Nb3Te4 in P63/m by DFT-r2SCAN → bulk elastic modulus 62 GPa; vs observed: bulk modulus 70 GPa (synchrotron powder X-ray diffraction in a diamond anvil cell)
AlGe2Sb in I-42d by r2SCAN+rVV10 → bulk elastic modulus 61 GPa
yttrium iridium telluride Y4IrTe in Pnma by DFT-r2SCAN → bulk elastic modulus 64 GPa
intermetallic Sc2Pt3Ga5 in Cmc21 by DFT-r2SCAN → bulk elastic modulus 134 GPa
scandium hafnium nitride ScHf2N3 in C2/m by DFT-r2SCAN → bulk elastic modulus 258 GPa
LiBS3 in Pnma by r2SCAN+rVV10 → bulk elastic modulus 53 GPa
Th6Mn23-type Lu6Fe23 in Fm-3m by DFT-r2SCAN → bulk elastic modulus 130 GPa
LiSrSb in Pnma by DFT-r2SCAN → bulk elastic modulus 36 GPa
brown phase BaNd2CuO5 by r2SCAN+U+rVV10 → bulk elastic modulus 138 GPa
yttrium indium nitride Y6In2N in Fm-3m by DFT-r2SCAN → bulk elastic modulus 63 GPa
intermetallic Ga2SnBi2 in I4/mmm by r2SCAN+rVV10 → bulk elastic modulus 55 GPa
sodium strontium gallium fluoride NaSrGaF6 in P212121 by DFT-r2SCAN → bulk elastic modulus 43 GPa